We ran HSE06 on the (112̄0) surface of AlGa₂As₂Sb (space group No. 156) (10.3 Å thick layer) and found that its theoretical band-gap energy is 1.2 eV.
Measurements on Cd2BaAs2 (P-3m1) find a band gap of 0.4 eV (CaAl2Si2-type trigonal, ceramic, four-probe electrical resistivity versus temperature). We ran r²SCAN+D3(BJ)-ATM on CaAl2Si2-type Cd₂BaAs₂ and found that its theoretical band-gap energy is 0.8 eV.
When a thin (001)-oriented layer of MnMgGe (slab thickness of about 13 Å) is calculated with r2SCAN, the theoretical band-gap energy is 0.0 eV.
Measurements on ZnSnP2 (I-42d) find a band gap of 1.45 eV (298 K). When chalcopyrite ZnSnP2 (space group I-42d) is calculated with vdW-DF-cx, the theoretical band-gap energy is 0.8 eV.
Measurements on bulk MoGe2 (phase not stated) find a band gap of 0 eV (metallic, no gap). We ran rev-vdW-DF2 on the (001) surface of α-molybdenum digermanide (12.8 Å thick layer) and found that its theoretical band-gap energy is 0.0 eV.
As measured, RuGe0.5Si0.5 (alloy, P213) has a band gap of 0.2 eV (electrical transport). We ran PBE on ordered RuGe₀.₅Si₀.₅ (space group No. 4) and found that its theoretical band-gap energy is 0.2 eV.
When ordered AlAs₀.₅P₀.₅ (space group No. 115) is calculated with B3LYP, the theoretical band-gap energy is 2.6 eV.
When the (100) surface of Sn₂AgCo (space group No. 31) (3.9 Å thick layer) is calculated with PBE, the theoretical band-gap energy is 0.0 eV.
When the (112̄0) surface of GaCuPtAs (space group No. 156) (7.6 Å thick layer) is calculated with PBEsol, the theoretical band-gap energy is 0.0 eV.
We ran r2SCAN on Cu3Au-type CdPt₃ and found that its theoretical band-gap energy is 0.0 eV.
Experimentally, bulk AlCu (body-centered orthorhombic) has a band gap of 0 eV (metallic, no gap). We ran LDA on the (11-20) surface of AlCu (space group R-3m) (5.6 Å film) and found that its theoretical band-gap energy is 0.0 eV.
We ran HSE06@PBE on Ca₄Cl₅F₃ (space group No. 215) and found that its theoretical band-gap energy is 6.6 eV.
When Na4ZnCdS4 (space group I222) is calculated with LDA, the theoretical band-gap energy is 1.8 eV.
We ran HSE03 on the (100) surface of GaIn₂As₃ (space group No. 119) (6.3 Å thick layer) and found that its theoretical band-gap energy is 0.6 eV.
Experimentally, bulk CoTi (Pm-3m) has a band gap of 0 eV (a metal, no gap). We ran PBE on the (110) surface of CsCl-type CoTi (10.5 Å thick layer) and found that its theoretical band-gap energy is 0.0 eV.
We ran LDA on the (100) surface of Ga2AlAs3 (space group Imm2) (10.0 Å film) and found that its theoretical band-gap energy is 0.8 eV.
We ran PBE on the (110) surface of ordered W₀.₅Mo₀.₅Si₂ (space group No. 67) (7.8 Å thick layer) and found that its theoretical band-gap energy is 0.0 eV.
We ran PBE+D3 on ordered InSb₀.₇₅P₀.₂₅ (space group No. 215) and found that its theoretical band-gap energy is 0.0 eV.
When Zn₆AsP₂Br₃ (space group No. 3) is calculated with HSEsol, the theoretical band-gap energy is 1.2 eV.
As measured, SnS2 (P63mc) has a band gap of 2.22 eV (4-layer polytype, optical absorption). When 4H-SnS2 (space group P63mc) is calculated with HSE06@PBE, the theoretical band-gap energy is 1.9 eV.
Experimentally, bulk GaAs (zincblende, F-43m) has a band gap of 1.42 eV (297 K, earlier measurement quoted from literature). We ran HSE06 on the (110) surface of gallium monoarsenide (8.0 Å thick layer) and found that its theoretical band-gap energy is 1.7 eV.
In experiments on LiBO2 (P21/c), the optical gap is 7.56 eV (vacuum-UV transmission cutoff). We ran r2SCAN on lithium metaborate (space group No. 14) and found that its theoretical band-gap energy is 6.3 eV.
When SnMg₄GeSi₂N₈ (space group No. 1) is calculated with HSE06@PBE, the theoretical band-gap energy is 4.2 eV.
We ran PBEsol on AlSi₂ (space group No. 166) and found that its theoretical band-gap energy is 0.0 eV.